First-principles data

Task: estimate the r²SCAN result for Ti3VN4 (space group R-3m).
Answer: bulk modulus 282 GPa

Q: What does r²SCAN give for BaRh2Si2 (space group I4/mmm)?
A: The bulk modulus is 77 GPa.

Task: estimate the r2SCAN+rVV10 result for MgSnSe (space group P3m1).
Answer: energy of formation -0.8 eV/atom

Task: estimate the PBEsol+DMFT at 600 K with a fixed double counting, paramagnetic result for Mn2CN (space group P-4m2) (double counting: fixed, bands: pbesol, kelvin: 600).
Answer: paramagnet's gap by DMFT 0.0 eV, mass enhancement by DMFT 4.07, electronic heat capacity coefficient γ by DMFT, per formula unit 84.0 mJ/(mol K²), paramagnet's largest lasting local moment along one axis by DMFT 1.64 μB and largest instantaneous local moment along one axis by DMFT 2.47 μB

Task: estimate the r2SCAN+rVV10 result for CuInZrTe4 (space group Pm).
Answer: density 6.13 g/cm³, cohesive energy 3.83 eV/atom and states at Fermi level 0.022 per eV per atom

Q: What does r²SCAN give for the (11-20) Co2AlSi2 surface (space group P-3m1) (spin polarization neglected)?
A: The work function is 5.0 eV.

Task: estimate the r2SCAN+rVV10 result for Cu3Ge2Sb5 (space group P1).
Answer: net moment 0.0 μB/atom

Task: estimate the r2SCAN+U result for YPtGaO5 (space group P2_12_12_1).
Answer: energy of formation -2.2 eV/atom

Q: What does r²SCAN give for SrNbVO6 (space group P2_1/c)?
A: The density is 4.31 g/cm³, the energy above competing phases is 17 meV/atom and the cohesive energy is 6.29 eV/atom.

Task: estimate the r²SCAN result for the (21-30) Zr5Pb3Si surface (space group P6_3/mcm).
Answer: work function 4.1 eV

As measured, V2O(PO4) (C2/c) has an ordered moment of 1.4 μB (single crystal, for V, 4 K, single-crystal neutron diffraction). As measured, VP0.5O2.5 (alloy, C2/c) has a saturation moment per atom of 0.0775 μB (2 K, magnetisation).
Q: What does r2SCAN+U give for V2O(PO4) (space group I4_1/amd)?
A: The largest atomic moment is 1.92 μB, the magnetisation is 0.65 T, the size of the spin polarisation at Fermi level is 100 % and the lead of parallel spins over the best other order is 11.7 meV per magnetic atom.

Task: estimate the r2SCAN+rVV10 result for NbF4 (space group I4/mmm).
Answer: volume 13 Å³/atom

Q: What does r²SCAN give for SnSi6 (space group P2_1/m)?
A: The energy of formation is 0.1 eV/atom.

Task: estimate the r2SCAN+U result for Ti2NbO5 (space group P-1).
Answer: energy of formation -3.0 eV/atom

Task: estimate the GGA-PBEsol result for Mn4AgAl3 (space group P4/mmm).
Answer: shear modulus 95 GPa and Young's modulus 241 GPa

Task: estimate the r²SCAN result for BiMnO4 (space group I4_1/amd).
Answer: volume 14 Å³/atom

Task: estimate the r2SCAN+DMFT at 600 K, paramagnetic result for cubic perovskite BaMoO3.
Answer: instantaneous local moment by DMFT 1.81 μB, lasting local moment by DMFT 0.63 μB and paramagnet's gap by DMFT 0.0 eV

When Ti2O3 (R-3c) is measured, the shear modulus is 94.5 GPa.
Q: What does r²SCAN give for corundum-type Ti2O3 (space group R-3c)?
A: The shear modulus is 96.7 GPa and the Young's modulus is 255 GPa.

Task: estimate the HSE result for Bi14Fe12O39 (space group C2).
Answer: computed band gap 2.9 eV

Q: What does GGA-PBEsol give for Zr6MnRu3Ga2O2 (space group R-3m)?
A: The density is 8.47 g/cm³, the energy above competing phases is 35 meV/atom and the states at Fermi level is 0.56 per eV per atom.

Task: estimate the r2SCAN+U result for Al2Ti3O5 (space group P2_1/m).
Answer: largest atomic moment 0.83 μB and magnetisation 0.00 T

Q: What does r2SCAN+rVV10 give for Pt2O2(SeO3) (space group Ibam)?
A: The density is 8.53 g/cm³, the energy above competing phases is 87 meV/atom and the cohesive energy is 4.25 eV/atom.

Task: estimate the r²SCAN result for CaSc5V3 (space group P2_1/c).
Answer: density 3.45 g/cm³, energy above competing phases 79 meV/atom, cohesive energy 3.95 eV/atom and states at Fermi level 0.92 per eV per atom

Q: What does r²SCAN give for V2AuGe (space group Pmmn)?
A: The largest atomic moment is 1.95 μB, the magnetisation is 0.00 T and the size of the spin polarisation at Fermi level is 0.00 %.